Crystal & Symmetry & Case & Method & Remark & Result & experiment \\
\hline
ZrSnTe$_4$ & Cmc2$_1$ & - & HSE06 & - & electron complexity factor (HSE06) 2.1; HSE06 electron effective mass along the lightest direction 0.32 m_e; effective mass m* of electrons along the axis of largest mass from the HSE06 hybrid functional 0.63 m_e; smallest HSE06 direct gap between the first and second conduction bands near the band edge 0.00 eV; assured Fermi surface complexity factor for electrons from HSE06 2; assured electron density-of-states effective mass (HSE06) 0.76 m_e & - \\
Mn$_4$Fe$_2$Ga$_3$(01-12) surface & P-3m1 & - & r2SCAN & - & E$_{vac}$ − E$_F$ 4.19 eV & - \\
Zr$_6$ON$_2$(112) surface & Pnnm & - & r2SCAN & - & specific surface energy 1.88 J/m^2 & - \\
HgZnTe$_2$ & I-42d & - & phonons at Γ and the response to a field (r2SCAN+rVV10) & - & ε$_s$ (AMSET input) 15.7; effective POP energy 14 meV & - \\
Bi$_2$TeS$_2$ & R-3m & - & r2SCAN's bands fitted to HSE06's (with spin-orbit coupling) & - & band gap used in the calculation (HSE06 with spin-orbit coupling) 0.52 eV & - \\
Hf$_5$O$_2$(112) surface & C2/c & - & r2SCAN & - & specific surface energy 1.92 J/m^2 & - \\
MAX-phase V$_2$GeC & - & - & r2SCAN & - & r2SCAN Fermi-surface spread of the superconducting gap Δ$_k$, including any spin-orbit correction 81 %; clean-limit London penetration depth (r2SCAN, with any spin-orbit correction) 58 nm; r2SCAN superconducting coherence length in the clean limit, including any spin-orbit correction 163 nm; r2SCAN λ⟨ω²⟩ with spin-orbit correction where applied 941 meV²; ω$_{log}$ 32.0 meV & - \\
Te3SeO8 & P-1 & - & G0W0 from r2SCAN, before the exciton & - & computed G₀W₀ quasiparticle gap (excitonic effects neglected) 4.43 eV & - \\
SrNb$_2$O$_4$ & Pbcm & - & r2SCANh & - & magnetic moment per atom 0.00 μB per atom & - \\
Mo$_4$N$_3$ & Imm2 & - & r2SCAN & - & ΔH$_f$ -0.45 eV atom⁻¹ & - \\
WRh5 & Cmcm & - & r2SCAN & - & density ρ 13.85 g/cc; energy relative to competing phases 18 meV atom⁻¹; cohesive energy 6.05 eV atom⁻¹; N(E$_F$) 0.99 per eV per atom & - \\
CuZnW$_2$O$_8$ & P1 & - & r2SCAN & - & modulus of rigidity 53 GPa; Young modulus 139 GPa & - \\
NbW$_3$Mo$_2$(011) surface & Imma & - & r2SCAN & - & E$_{vac}$ − E$_F$ 3.69 eV & - \\
HgCd$_2$SeS$_2$ & Cmc2$_1$ & - & PBEsol, with the gap widened to HSE06's & - & optical dielectric constant ε$_∞$ with the gap opened to match HSE06 6.4; static dielectric constant ε$_0$ with a scissor correction to the HSE06 gap 11.5 & - \\
Bi$_{24}$Sb$_2$O$_{41}$ & P222 & - & r2SCAN, for one domain at 0 K & - & magnitude of the longitudinal piezoelectric coefficient d$_{33}$ along c 0.0 pC/N & - \\
cubic antiperovskite Ca$_3$PN(211) surface & - & - & r2SCAN & - & specific surface energy 1.08 J/m^2 & - \\
Ba$_3$Y$_4$O$_9$ & R32 & - & HSE06 & - & computed E$_g$^dir 4.79 eV & Ba3Y4O9 (R3): band gap 5.59 eV (powder, diffuse reflectance) \\
tetragonal Nb$_4$N$_3$(100) surface & - & - & PBEsol & - & specific surface energy 1.86 J/m^2 & - \\
B2 FeCo & Pm-3m & - & revTPSS & - & cell volume per atom 11.0 Å³ per atom & volume 11.66 Å³/atom (diffraction) \\
LiCuIn2Te4 & I-4 & - & AMSET without the carriers' screening of phonons (r2SCAN's bands fitted to HSE06's, with spin-orbit coupling) & - & μ$_p$ at 600 K from AMSET 41 cm²/(V s); (S²σ)_max for hole doping (AMSET, T = 600 K) 16.4 μW/(cm K²); p-type Seebeck coefficient S (10¹⁹ cm⁻³, 600 K, AMSET) 369 μV/K; peak p-type ZT at 600 K with an assumed lattice thermal conductivity 0.64; μ$_h$ (AMSET, 600 K, second-best axis) 40 cm²/(V s); hole POP scattering rate at 600 K (undoped crystal) 76.6 per ps & - \\
Ga$_7$AlSb$_8$ & F-43m & - & r2SCAN+rVV10 & - & magnetic moment per atom 0.00 μB per atom & - \\
NdCdAsO & P4/nmm & - & r2SCAN+rVV10 & 4f moments left out & magnetic moment per atom 0.00 μB per atom & - \\
defect chalcopyrite ZnGa2Se4 & I-4 & - & r2SCAN & - & maximum directional lattice thermal conductivity at 300 K from the Boltzmann transport equation with r2SCAN 10.78 W/mK & - \\
AgFeMo2O8 & P2/c & (110) surface & r2SCAN+U & - & specific surface energy 0.52 J/m^2 & - \\